{"formula": "zircon LuO₄V", "xc": "PBEsol", "computed widest gap near the Fermi level [eV]": 2.915, "computed gap between filled and empty levels [eV]": 2.915, "experiment": "band gap 3.79 eV (normal-incidence reflectance maximum)"}
{"formula": "AcCl₄K", "sg": "P4/mmm, no. 123", "xc": "DD-RSH-CAM", "computed widest gap near the Fermi level [eV]": 7.814, "computed gap between filled and empty levels [eV]": 7.814}
{"formula": "CaAl2O4", "sg": "P21/m", "xc": "vdW-DF-cx", "computed widest gap near the Fermi level [eV]": 5.162, "computed gap between filled and empty levels [eV]": 5.162}
{"formula": "As₂Ba₂Mg", "sg": "Cmc2₁, no. 36", "case": "substitutional Rb impurity at the Ba site (Rb_Ba) (7-fold site), 1 in 12", "xc": "HSE06", "remark": "doubtful: the k-mesh, or the interpolation on it, may be too coarse", "computed widest gap near the Fermi level [eV]": 1.447}
{"formula": "GaSe", "case": "freestanding sheet", "xc": "r²SCAN", "computed widest gap near the Fermi level [eV]": 2.291, "computed gap between filled and empty levels [eV]": 2.291}
{"formula": "Cr₃GaMn₂S₈", "sg": "R3̄m, no. 166", "xc": "HSE12s", "computed widest gap near the Fermi level [eV]": 1.775, "computed gap between filled and empty levels [eV]": 1.775, "largest spin moment on one atom [μB]": 4.475}
{"formula": "SrLu2O4", "sg": "Cmcm", "xc": "HSE06", "computed widest gap near the Fermi level [eV]": 4.700, "computed gap between filled and empty levels [eV]": 4.700}
{"formula": "CaP", "sg": "P-62m", "case": "As substituting for P (site 2 of 2), 1 in 36", "xc": "HSE06", "computed widest gap near the Fermi level [eV]": 0.999, "computed gap between filled and empty levels [eV]": 0.999}
{"formula": "ZrCuSiAs-type AsLaOZn", "sg": "P4/nmm, no. 129", "xc": "DD-r2SCANH", "computed widest gap near the Fermi level [eV]": 1.512, "computed gap between filled and empty levels [eV]": 1.512, "experiment": "band gap 1.5 eV (tetragonal ZrCuSiAs-type, quoted from earlier work)"}
{"formula": "Ge₂Si₇Sn", "sg": "Imm2, no. 44", "xc": "HSE06", "computed widest gap near the Fermi level [eV]": 0.676, "computed gap between filled and empty levels [eV]": 0.676}
{"formula": "Br₂S₂Zr", "case": "neutral S-on-Br antisite defect (S_Br) in a sheet, 30-atom cell", "xc": "HISS", "remark": "doubtful", "computed widest gap near the Fermi level [eV]": 1.447}
{"formula": "K₂MoO₃S", "sg": "C2/m, no. 12", "xc": "r2SCAN+D3(BJ)-ATM", "computed widest gap near the Fermi level [eV]": 3.234, "computed gap between filled and empty levels [eV]": 3.234}